Computed values

formula	symmetry	case	theory	result	experimental value
PtNiS2	Pmmm	+3% biaxial strain in the (001) plane	GGA-PBEsol	unit-cell parameter a 3.348 angstrom; b-axis lattice constant 3.594 angstrom; c 5.761 angstrom; density 7.615 g/cm^3; avg. NN distance r_NN 2.218 angstrom; shortest Ni–neighbor distance in the first coordination shell 2.181 angstrom	-
Ge1 In2 O7 Si1	Cm	+1.5% (100) biaxial strain	GGA-PBE	unit-cell parameter a 6.620 angstrom; b-axis lattice constant 8.991 angstrom; c 4.961 angstrom; density 5.103 g/cm^3; avg. NN distance r_NN 1.781 angstrom; shortest In–neighbor distance in the first coordination shell 2.124 angstrom	-
Cd2 O4 Sn1 Zn1	Pmm2	uniaxial [001] strain of -1%	PBE+D3(BJ)	unit-cell parameter a 3.573 angstrom; b-axis lattice constant 7.458 angstrom; c 4.664 angstrom; density 6.318 g/cm^3; avg. NN distance r_NN 2.068 angstrom; shortest Cd–neighbor distance in the first coordination shell 2.157 angstrom	-
tetragonal CuMnAs	P4/nmm	+3% (001) biaxial strain	GGA-PBE	unit-cell parameter a 3.794 angstrom; c 6.285 angstrom; density 7.098 g/cm^3; avg. NN distance r_NN 2.469 angstrom; shortest Mn–neighbor distance in the first coordination shell 2.432 angstrom; distance from manganese to the furthest atom in its first coordination sphere 2.877 angstrom	CuMnAs (P4/nmm): a = 3.82, c = 6.318 Å (film, X-ray diffraction)
Al9 Ir2 Mn1 Y2	Cmcm	-	GGA-PBE	unit-cell parameter a 12.96 angstrom; b-axis lattice constant 7.672 angstrom; c 9.489 angstrom	-
monoclinic disodium carbonate	-	-0.75% (001) biaxial strain	GGA-PBE	unit-cell parameter a 8.891 angstrom; b-axis lattice constant 5.300 angstrom; c 6.189 angstrom; density 2.469 g/cm^3; avg. NN distance r_NN 1.687 angstrom; shortest O–neighbor distance in the first coordination shell 1.300 angstrom	Na2CO3 (C2/m): a = 8.92, b = 5.245, c = 6.05 Å (single crystal, 295 K, single-crystal X-ray diffraction, on the paper's own axes); unstrained Na2CO3 (C2/m): density = 2510 kg/m³ (323 to 373 K)
Hf3 N7 Ti4	Immm	-	GGA-PBE	unit-cell parameter a 3.108 angstrom; b-axis lattice constant 4.386 angstrom; c 21.76 angstrom; density 9.238 g/cm^3; avg. NN distance r_NN 2.159 angstrom	-
RbNiCl3	P63/mmc	-2.25% biaxial strain in the (0001) plane	GGA-PBE	unit-cell parameter a 6.951 angstrom; c 6.015 angstrom; density 3.305 g/cm^3; avg. NN distance r_NN 2.623 angstrom; shortest Ni–neighbor distance in the first coordination shell 2.410 angstrom; distance from nickel to the furthest atom in its first coordination sphere 2.410 angstrom	unstrained RbNiCl3 (P63/mmc): a = 6.95, c = 5.9 Å (298 K)
In6AlAs7	I-4m2	-3% uniaxial strain along [110]	GGA-PBEsol	unit-cell parameter a 4.226 angstrom; c 42.55 angstrom; density 5.425 g/cm^3; avg. NN distance r_NN 2.593 angstrom; shortest As–neighbor distance in the first coordination shell 2.491 angstrom; distance from arsenic to the furthest atom in its first coordination sphere 2.630 angstrom	-
Ge3 Ir2 Ni2 Si1	Pm	pressurized to 12 GPa	GGA-PBEsol	unit-cell parameter a 5.392 angstrom; b-axis lattice constant 3.321 angstrom; c 5.885 angstrom; density 11.78 g/cm^3; avg. NN distance r_NN 2.337 angstrom; shortest Ge–neighbor distance in the first coordination shell 2.326 angstrom	-
Al2 Ba1 Mn2 O6	I-42m	-	PBE+U	unit-cell parameter a 10.18 angstrom; c 7.314 angstrom	-
Sc2 Se2 Te1	R3m	-1.5% (0001) biaxial strain	PBE+D3(BJ)	unit-cell parameter a 3.822 angstrom; c 28.60 angstrom; density 5.169 g/cm^3; avg. NN distance r_NN 2.716 angstrom; shortest Te–neighbor distance in the first coordination shell 2.794 angstrom; distance from tellurium to the furthest atom in its first coordination sphere 2.794 angstrom	-
O6 Te1 W1	P4/mmm	-	GGA-PBEsol	unit-cell parameter a 5.359 angstrom; c 3.795 angstrom; density 6.207 g/cm^3; avg. NN distance r_NN 1.895 angstrom	-
Pb2P2O7	P21/c	+3% biaxial strain in the (001) plane	GGA-PBEsol	unit-cell parameter a 5.273 angstrom; b-axis lattice constant 10.47 angstrom; c 7.149 angstrom; density 5.415 g/cm^3; avg. NN distance r_NN 1.666 angstrom; shortest P–neighbor distance in the first coordination shell 1.517 angstrom	unstrained Pb2P2O7 (P-1): density = 6.52 g/cm³
Fe5Co2	Fmmm	-2.4% biaxial strain in the (001) plane	GGA-PBE	unit-cell parameter a 2.769 angstrom; b-axis lattice constant 3.933 angstrom; c 28.61 angstrom; density 8.465 g/cm^3; avg. NN distance r_NN 2.405 angstrom; shortest Fe–neighbor distance in the first coordination shell 2.405 angstrom	-
B1 Mn6 Mo4 Zr3	P63/mmc	-	GGA-PBE	unit-cell parameter a 8.088 angstrom; c 7.727 angstrom	-